First-principles data

With GGA-PBE, we obtain for Ru₃MnO₈ (space group C2/m, no. 12) (+1.5% biaxial strain in the (001) plane) a lattice constant a of 9.160 Å, a b lattice parameter of 6.188 Å, a cell length c of 4.419 Å, a ρ_calc of 6.445 g/cm3, a ⟨dNN⟩ of 1.938 Å and a shortest O–neighbor distance in the first coordination shell of 1.927 Å. Calculations on A15 Nb₃Si (at 6 GPa) with rSCAN yield a density of states within about 0.2 eV of the Fermi energy of 1.227 states/eV per atom. With PBE+D3(BJ), we obtain for K₂NaAlF₆ (space group Fm3̄m, no. 225) (+1% biaxial strain in the (111) plane) (remark: doubtful) a directionally averaged hole effective mass (harmonic mean) of 3.760 mₑ. With r2SCAN+rVV10, we obtain for Cd2SeTe (space group P4/nmm) (started as Pmn21) a density of states within about 0.2 eV of the Fermi energy of 0.217 states/eV per atom and a total-energy difference E − E_P4/nmm of 0.12 meV per atom. Calculations on NbP (space group I4₁md, no. 109) (+1.5% biaxial strain in the (100) plane, other dimensions held) with GGA-PBEsol yield a ⟨dNN⟩ of 2.543 Å, a shortest Nb–neighbor distance in the first coordination shell of 2.539 Å and a distance from niobium to the furthest atom in its first coordination sphere of 2.547 Å. Calculations on CsCl-type PdLi (+2% biaxial strain in the (001) plane, other dimensions held) with GGA-PBEsol yield a density of states within about 0.2 eV of the Fermi energy of 0.351 states/eV per atom, a mean Fermi velocity ⟨vF⟩ of 7.346 10⁵ m/s, a strain energy per atom of 4.829 meV per atom and a mean in-plane normal stress in the tension-positive convention of 3.211 GPa. Calculations on A15 Nb₃Sn (space group Pm3̄n, no. 223) (at 3 GPa) with r²SCAN yield an average volume per atom of 18.3 Å^3/atom. When Nb3Sn (Pm-3n) at ambient pressure is measured, the volume is 18.42 Å³/atom (diffraction). With HSEsol, we obtain for Sn4SSe2Te (space group Pmm2) (remark: doubtful: the step to a band edge, which was taken from another method's bands, may not hold here) a computed band-gap energy of 0.00 eV. Calculations on MoSeTe (space group P6̄m2, no. 187) with rev-vdW-DF2 yield an elastic tensor component C33 of 49.47 GPa and an elastic tensor component C44 of 18.73 GPa. Calculations on SiO₂ (space group Ima2, no. 46) (+0.75% biaxial strain in the (100) plane) with GGA-PBE yield a computed Eg^dir of 5.914 eV. In the lab, unstrained SiO2 (P42/mnm) shows an optical gap of 8.75 eV (single crystal, 290 K, optical absorption threshold). With r²SCAN, we obtain for SrCaTi₂O₆ (space group Imm2, no. 44) a heat of formation of -3.48 eV/atom. With PET-OMAD-S (machine-learned potential), we obtain for Re₃N₂S₃ (space group P6̄2m, no. 189) a minimum optical phonon frequency ω_min at the Γ point (imaginary modes negative) of -143.3 cm^-1.